[GGA-PBE] YLaO3 in P3m1, trigonal, +2.4% (0001) biaxial strain, out-of-plane dimension fixed (remark: doubtful): birefringence n∥ − n⊥ relative to the optic axis = -0.035
[GGA-PBEsol] hexagonal La2O3, at 3 gigapascals: mean atomic volume = 15.6 Å³ per atom [experimental value: La2O3 (Ia-3) at ambient pressure: volume 18.62 Å³/atom (diffraction)]
[GGA-PBEsol] infinite-layer SrFeO2 in P4/mmm: electronic DOS in a window of about ±0.2 eV centered on the Fermi energy = 0.467 states/eV per atom, Fermi velocity averaged over the Fermi surface = 3.241 10⁵ m/s, spin polarization around the Fermi energy = -71.05 %, largest single-site spin moment (m_max) = 2.992 μ_B [experimental value: ordered moment 3.6 μB (for Fe, 10 K, neutron powder diffraction)]
[LDA] VMoS2Se2 in P-6m2, hexagonal, biaxially strained by -0.75% in the (0001) plane: electronic DOS in a window of about ±0.2 eV centered on the Fermi energy = 0.511 states/eV per atom, spin polarization around the Fermi energy = -22.81 %, largest single-site spin moment (m_max) = 0.415 μ_B